compound	space group	case	theory	remark	result	observed
Si7C	Pm	-	revTPSS	-	D(E) averaged from about 0.2 eV below to about 0.2 eV above EF 0.076 states/eV per atom	-
tetragonal Ti2Nb2MoNi	P4mm	+1.5% (110) biaxial strain	SevenNet-l3i5 (machine-learned potential)	-	energy relative to the unstrained structure 2.649 meV/atom; mean in-plane stress σ∥ (positive = tensile) 1.698 GPa	-
tetragonal BeCd3S4	I-42m	[110] axis strained by +2%, remaining dimensions unchanged	DFT-HSE06	-	theoretical minimum direct band gap 2.618 eV; direction-averaged hole mass mh (harmonic mean) 0.456 m_e; energy relative to the unstrained structure 2.570 meV/atom; uniaxial stress σ (positive in tension) 2.114 GPa	-
tetragonal CoIr2Pd2	I4/mmm	-	MACE-MPA-0 (machine-learned potential)	without LO-TO splitting	highest phonon wavenumber at q = 0 (without LO–TO splitting) 216 cm-1	-
trigonal La2Y3LuO9	P3m1	[0001] axis strained by -3.6%, remaining dimensions unchanged	SevenNet-0 (machine-learned potential)	-	energy relative to the unstrained structure 9.462 meV/atom; uniaxial stress σ (positive in tension) -5.842 GPa	-
rhombohedral LaSn2BiO6	R-3	-	optB88-vdW	-	me* 0.73 m_e	-
PbTe2	Pa-3	-	DFT-PBEsol	-	G_VRH 4.29 GPa; isotropic Young's modulus in the Voigt–Reuss–Hill (VRH) scheme 12.34 GPa; single-crystal elastic constant C11 43.38 GPa; single-crystal elastic constant C12 28.66 GPa; single-crystal elastic constant C44 2.94 GPa; Poisson's ratio from the Hill-averaged bulk and shear moduli 0.439	-
tetragonal Ru2NiPtSi2	P4/mmm	-	DFT-HSE06	-	D(E) averaged from about 0.2 eV below to about 0.2 eV above EF 0.432 states/eV per atom; G_VRH 98.83 GPa; isotropic Young's modulus in the Voigt–Reuss–Hill (VRH) scheme 260.7 GPa; single-crystal elastic constant C11 369.9 GPa; single-crystal elastic constant C12 174.9 GPa; single-crystal elastic constant C13 171.3 GPa	-
CS2	Pbcn	-	r2SCAN+D3(BJ)	-	cell volume per atom 26 Å³/atom	-
monoclinic Sn4H8N2S2	C2/c	-	DFT-HSE06	-	theoretical band gap Eg 2.5 eV	-
rhombohedral Co3CuAl3	R3m	-	DFT-r2SCAN	-	mass per unit volume 6.011 g/cm^3; mean nearest-neighbor separation 2.510 Å; unit-cell edge length a 2.678 Å; c lattice constant 42.87 Å; mean distance between the cobalt site and the 12 closest atoms 2.581 Å	-
trigonal BaNiO2	P3121	up-up-down magnetic order	mBEEF	-	maximum site-projected spin moment 1.532 μB	-
trigonal Ti2TaV3C4	P-3m1	under an applied pressure of 4 GPa	DFT-HSE06	-	cell volume per atom 11 Å³/atom	-
orthorhombic In5Ga3As8	Pmm2	54% unlike-species pairs, Pmm2 ordering	DFT-PBEsol	-	cell volume per atom 26 Å³/atom	-
tetragonal Sr3TiGeO7	I4mm	with the lattice vectors of Sr3TiSnO7	DFT-r2SCAN	doubtful	direction-averaged hole mass mh (harmonic mean) 1.706 m_e	-
cubic MoCo4Pt	F-43m	-	DFT-r2SCAN	doubtful: the run may have ended in a false, metastable or unconverged electronic or spin state	lowest optical-branch frequency at the BZ center (negative for an imaginary mode) -246.7 cm-1	-
hexagonal ZrMn6Ge6	P6/mmm	all spins aligned parallel	PBEsol+SOC	-	net magnetization 0.9 Bohr magnetons per atom	-
triclinic magnesium pyrovanadate (Mg2V2O7)	P-1	-3% (001) biaxial strain	M06-SX	-	theoretical band gap Eg 5.4 eV	-
tetragonal Bi2OS2	P4/nmm	under an applied pressure of 2 GPa	HSE12s	-	theoretical band gap Eg 1.2 eV	Bi2OS2 (P4/nmm): optical gap = 0.99 eV (from a Tauc plot that assumes a direct transition, at an unstated temperature, by diffuse reflectance, on a powder)
trigonal InAlWO6	P-31c	-2.4% (11-20) biaxial strain	DFT-HSE06	-	theoretical minimum direct band gap 4.378 eV	-
trigonal Ni7Cu2	P-31m	-	DFT-HSE06	doubtful: the cell isn't fully relaxed	theoretical band gap Eg 0.0 eV	-
Ti5Co6Cu	Immm	+3% uniaxial strain along [001]	DFT-r2SCAN	-	unit-cell edge length a 4.070 Å; lattice constant b 5.931 Å; c lattice constant 12.40 Å; mass per unit volume 7.282 g/cm^3; mean nearest-neighbor separation 2.483 Å; minimum distance from Ti to its nearest neighbors 2.447 Å	-
monoclinic Ti3Si2O	C2/m	-	DFT-PBEsol	without LO-TO splitting	highest phonon wavenumber at q = 0 (without LO–TO splitting) 477 cm-1	-
CuCd2InS4	Cm	-	MACE-MPA-0 (machine-learned potential)	-	formation energy from the elements -0.5 eV/atom	-
Al5Ga3N4As4	Cm	-	DFT-PBEsol	-	cell volume per atom 16 Å³/atom	-
monoclinic C26H12Cl4GaS14	P21/m	-	rVV10	doubtful: the average over energy may be far from the value at the Fermi level itself, and can even change the other way	D(E) averaged from about 0.4 eV below to about 0.4 eV above EF 0.056 states/eV per atom	-
monoclinic Ni4Co2AuIn3	Pm	under biaxial strain of +1.5% in the (001) plane, other dimensions fixed	DFT-HSE06	-	D(E) averaged from about 0.2 eV below to about 0.2 eV above EF 0.354 states/eV per atom; degree of spin polarisation around EF -17.68 %; maximum site-projected spin moment 2.221 μB	-
tetragonal Mo2WAl	P4/mmm	-	DFT-r2SCAN	-	D(E) averaged from about 0.2 eV below to about 0.2 eV above EF 0.832 states/eV per atom; avg. Fermi velocity vF 3.505 10⁵ m/s; G_VRH 85.87 GPa; isotropic Young's modulus in the Voigt–Reuss–Hill (VRH) scheme 229.7 GPa; single-crystal elastic constant C11 313.8 GPa; single-crystal elastic constant C12 193.5 GPa	-
orthorhombic IrIn2BiO8	Cmmm	+0.8% (001) biaxial strain	DFT-HSE06	-	net magnetization 0.2 Bohr magnetons per atom	-
tetragonal Au5Zn3	P4/mmm	under an applied pressure of 20 GPa	DFT-HSE06	-	D(E) averaged from about 0.2 eV below to about 0.2 eV above EF 0.174 states/eV per atom	-
rhombohedral InGa6As7	R3m	-0.8% (0001) biaxial strain	DFT-HSE06	-	unit-cell edge length a 4.022 Å; c lattice constant 69.90 Å; mass per unit volume 5.381 g/cm^3; mean nearest-neighbor separation 2.463 Å; minimum distance from As to its nearest neighbors 2.444 Å; longest As bond length in the first coordination shell 2.630 Å	-
Sr2Os4GeP3	Amm2	-	N12	-	D(E) averaged from about 0.2 eV below to about 0.2 eV above EF 0.402 states/eV per atom	-